formula	space group	system	experiment	method	remark	result
LiAl(BH₄)₄	No. 81	-	-	r²SCAN+rVV10	-	volume 7.8 Å³/atom
HfZr₃CN₃	No. 221	-	-	DFT-r2SCAN	-	volume 12.2 Å³/atom
CuZrTi₂S₆	No. 148	-	-	a learned potential, which relaxed it where DFT didn't	-	volume, as a learned potential alone relaxes it 18.28 Å³ per atom; formation energy, as a learned potential alone relaxes it -1.372 eV per atom; energy above rivals, as a learned potential alone relaxes it 44 meV per atom
thallium(III) oxychloride (TlOCl)	No. 129	-	-	r²SCAN+rVV10	-	volume 16.9 Å³/atom
PbZn(OH)₄	No. 5	-	-	r²SCAN+rVV10	-	net moment 0.00 μB/atom
ErBrF₂	No. 136	-	-	DFT-HSE06	4f levels left out	theoretical least direct gap 6.22 eV
manganese diiodide (MnI₂)	No. 60	-	-	r²SCAN+U+rVV10	-	largest altermagnetic splitting 0.28 eV; mean altermagnetic splitting 0.043 eV; lead of the best altermagnetic order over the best other 6.3 meV per magnetic atom
Na₂SiTeO₆	No. 146	-	-	DFT-r2SCAN	-	density 4.35 g/cm³; cohesive energy 4.59 eV/atom
CsTcH8	P-62m	-	-	DFT-r2SCAN	-	volume 12.2 Å³/atom
TiTeSe	P3m1	-	-	r²SCAN+D4	-	energy of formation -1.08 eV/atom
Ba₄Mo₉S₂₂	No. 8	-	-	r²SCAN+rVV10	-	energy of formation -1.23 eV/atom
Mg₂Br₃Cl	No. 166	without spin polarization	-	r²SCAN+rVV10	-	density 2.17 g/cm³; cohesive energy 3.03 eV/atom
Na₂MnIrO₆	No. 146	-	-	DFT-r2SCAN	-	energy of formation -1.52 eV/atom
MoP₂O₇	No. 4	-	-	r²SCAN+U	-	density 3.25 g/cm³; energy above competing phases -13 meV/atom
dimanganese trioxide (Mn₂O₃)	No. 60	-	Mn2O3 (Ia-3): volume 10.48 Å³/atom (diffraction)	r²SCAN+U	-	volume 10.1 Å³/atom
LiLu₄RhSi₄	No. 11	-	-	DFT-PBE	-	density 8.07 g/cm³; energy above competing phases 32 meV/atom; cohesive energy 5.01 eV/atom; states at Fermi level 0.66 per eV per atom